Task: estimate the RPBE result for a ZrCo2Si2(001) slab (No. 139).
Answer: Ead of H using RPBE -0.42 eV, Ead of N using RPBE -1.45 eV and hydrogen adsorption energy minus nitrogen adsorption energy calculated with the RPBE functional 1.03 eV

Q: What does r²SCAN+rVV10 give for ordered MgTe0.25Se0.75 (No. 215)?
A: The formation energy is -1.33 eV atom⁻¹.

Task: estimate the rev-vdW-DF2 result for the (001) surface of Hf3Se2 (I4/mmm).
Answer: surface energy σ 0.25 J m⁻²

Q: What does DFT-r2SCAN give for a HgZn4TeSe4(110) slab (No. 44)?
A: The surface energy σ is 0.43 J m⁻².

Q: What does DFT-r2SCAN give for the (011) surface of Cd3(BO3)2 (P-1)?
A: The surface energy σ is 0.62 J m⁻².

Task: estimate the r²SCAN+rVV10 result for wurtzite InN (P63mc).
Answer: crystallographic density Dx 6.92 g/cm³ and E_coh per atom 3.87 eV atom⁻¹
Experiment gives InN (P63mc) a density of 6.88 g/cm³ (hexagonal, 298 K) and a cohesive energy of 3.86 eV per atom (heats of formation).

Task: estimate the DFT-r2SCAN result for V3Sn (No. 63).
Answer: average volume per atom 15.5 Å³/atom
When V3Sn (Pm-3n) is measured, the volume is 14.99 Å³/atom (diffraction).

Task: estimate the DFT-r2SCAN result for BaCu2S2 (No. 62).
Answer: formation energy -1.12 eV atom⁻¹

Task: estimate the DFT-r2SCAN result for Fe8Al2Si (No. 12).
Answer: G-modulus 55 GPa and Young's modulus E 147 GPa

Task: estimate the r²SCAN+U result for NaFeO2 (Pna21).
Answer: K0 77 GPa

Q: What does r²SCAN+rVV10 give for the (102) surface of Ga4GeAs2S (I-42m)?
A: The ionization potential (IP) is 5.26 eV.

Task: estimate the DFT-r2SCAN result for Ba3Fe2O6 (I4/mmm).
Answer: crystallographic density Dx 6.02 g/cm³, ΔE vs. competing phases -12 meV atom⁻¹ and E_coh per atom 5.39 eV atom⁻¹

Task: estimate the the study of a defect (r²SCAN+rVV10, against HSE06's band edges) result for Fe on the Al site in ordered In0.875Al0.125Sb (No. 216).
Answer: formation energy of the defect with the Fermi level at mid-gap, under growth conditions that favour it 1.31 eV and defect formation energy E_f (most stable site, EF at mid-gap, growth conditions favoring the defect) 1.31 eV

Task: estimate the DFT-r2SCAN result for NdMn2Si2 (No. 139).
Answer: elongation of the crystal's equilibrium form 1, flatness of the equilibrium crystal shape 1.24, largest {hkl} Wulff area fraction 54 %, mean surface energy of the equilibrium morphology 1.31 J m⁻², E_f of a 5 nm nanoparticle -0.434 eV atom⁻¹ and ECS sphericity 0.92

Q: What does r²SCAN+U give for the (0001) surface of Rb2Tl2V2O7 (P-3m1)?
A: The E_ads(H) on an anion is 0.51 eV.

Q: What does r²SCAN+rVV10 give for a K4HfTe4(210) slab (No. 137)?
A: The surface energy σ is 0.24 J m⁻².

Q: What does DFT-PBEsol give for CuMnCl3 (No. 148)?
A: The average volume per atom is 21.2 Å³/atom.

Q: What does DFT-PBEsol give for TiV2 (No. 139)?
A: The K0 is 158 GPa.

Q: What does the study of doping limits (r²SCAN, against HSE06's band edges) give for chalcopyrite CdSnP2 (I-42d)?
A: The p-type doping limit above the VBM is 0.15 eV and the n-type pinning energy below the CBM is -0.38 eV.

Task: estimate the r²SCAN+rVV10 result for IrCuAl2 (No. 67).
Answer: average volume per atom 13.2 Å³/atom

Q: What does r²SCAN+rVV10 give for a La2GaN3(010) slab (No. 15) (atoms: as cut)?
A: The semi-local DFT ionization potential (IP) is 2.48 eV and the semi-local DFT electron affinity (EA) is 0.41 eV.

Task: estimate the DFT-r2SCAN result for a HgGa4Sb4Te(11-20) slab (No. 160).
Answer: ionization potential (IP) 4.84 eV

Q: What does HSE06+D3 give for ordered Mg0.25Cd0.75S (No. 215)?
A: The total magnetic moment per atom is 0.00 μ_B/atom.

Task: estimate the r²SCAN+U, with HSE06's ε∞ result for La2NiO4 (No. 64).
Answer: top of the phonon spectrum at Γ with the LO–TO correction applied 691 cm⁻¹